Calculated properties

crystal; symmetry; system; experiment; method; mean atomic volume [A^3/atom]
SrMg2Pb2; I4/mmm; -; -; DFT (PBEsol); 30.0
Cu2InGaO4; Pnnm; -; -; PET-MAD-S 1.6+D3(BJ) (machine-learned potential); 12.1
InBNP; P3m1; at 10 GPa; -; hybrid DFT (HSE06); 12.9
chalcopyrite zinc tin nitride; -; +1% isotropic strain within the (001) plane; -; PET-MAD-S 1.6 (machine-learned potential); 13.6
BaCaZnBi2; Cmc21; +1% isotropic strain within the (001) plane; -; PET-OMAD-S+D3(BJ) (machine-learned potential); 30.6
Zr4PdZn; P4/mmm; -; -; r2SCAN+SOC; 20.1
In4AuAs5; Imm2; -; -; hybrid DFT (HSE06); 27.6
tantalum nitride; P63/mmc; -; volume = 9.89 Å³/atom (diffraction); MACE-MPA-0 (machine-learned potential); 10.9
AgCuZnSiTe4; I-4; -; -; DFT (PBEsol); 27.4
Ca2SnPtO6; C2/m; -; -; PET-OMAD-S (machine-learned potential); 11.7
Li2ZnSnSe2Te2; C2; -; -; DFT (PBEsol); 26.9
Au3B2; R-3c; -; -; DFT (r2SCAN); 13.8